Simulation summary

With PBEsol, we obtain for monoclinic Ge2SiN4 [Cc] (biaxially strained by -1.5% in the (001) plane) a lattice constant a of 6.628 angstrom, a b-axis lattice constant of 9.307 angstrom, a unit-cell parameter c of 5.795 angstrom, a volumetric mass density of 5.191 g/cm^3, a ⟨d_NN⟩ of 1.771 angstrom and a shortest N–neighbor distance in the first coordination shell of 1.730 angstrom.

With r²SCAN, we obtain for monoclinic LiBO2 [P21/c] (biaxially strained by -1% in the (001) plane) a hole conductivity effective mass (directional harmonic mean) of 2.111 m0.

With PBE, we obtain for orthorhombic CsLaSeTe [Pmm2] a m_e* of 0.61 m0.

Calculations on tetragonal Sr2Ti2Sb2OF2 [I4/mmm] with BLYP yield a density of states N(E) averaged over approximately E_F ± 0.2 eV of 0.458 states/eV per atom.

Calculations on rock-salt PbSe [Fm-3m] (at 2 gigapascals) with GFN1-xTB (tight binding) yield an average volume per atom of 25.5 Å³ per atom. In the lab, PbSe (Fm-3m) at ambient pressure shows a volume of 28.45 Å³/atom (120 K, diffraction).

With rigid-ion Morse (force field), we obtain for Ruddlesden–Popper Ba3Sn2O7 a Hill-averaged shear modulus G_H of 58.53 GPa, a Hill-averaged Young's modulus of 150.6 GPa, a C11 of 216.0 GPa, a C12 of 73.07 GPa, a C13 of 68.52 GPa and a C33 of 204.5 GPa.

Calculations on an ultrathin sheet of GeSb2Se2Te2 (uniaxial strain of +1% in the sheet plane, transverse to the shortest primitive vector) with LDA yield a strain energy per atom of 0.575 meV/atom and a 2D uniaxial stress σ (positive in tension) of 0.911 N/m.

Calculations on cubic Sc2Sn2O7 [Fd-3m] with PBEsol (remark: doubtful) yield a formation enthalpy of -2.52 eV/atom.

Calculations on tetragonal HfSnO4 [P-421m] with PBE yield a formation enthalpy of -2.48 eV/atom.

Calculations on fcc Ag with AM05 yield a density of states N(E) averaged over approximately E_F ± 0.2 eV of 0.258 states/eV per atom, a ⟨v_F⟩ of 14.52 10⁵ m/s, a C11 of 130.5 GPa, a C12 of 100.3 GPa and a C44 of 58.37 GPa. Measurements on it find a C11 of 124 GPa (single crystal, 300 K), a C12 of 93.4 GPa (single crystal, 293 K) and a C44 of 46.12 GPa (fcc, single crystal, 300 K).

Calculations on tetragonal InBN2 [P-4m2] (under uniaxial strain of +0.5% in the [110] direction) with PET-MAD-S 1.6 (machine-learned potential) yield an average volume per atom of 10.0 Å³ per atom.

Calculations on orthorhombic Pd5Mg3 [Pbam] (same cell size and shape as Pd5In3) with PW91 yield a density of states N(E) averaged over approximately E_F ± 0.4 eV of 0.346 states/eV per atom.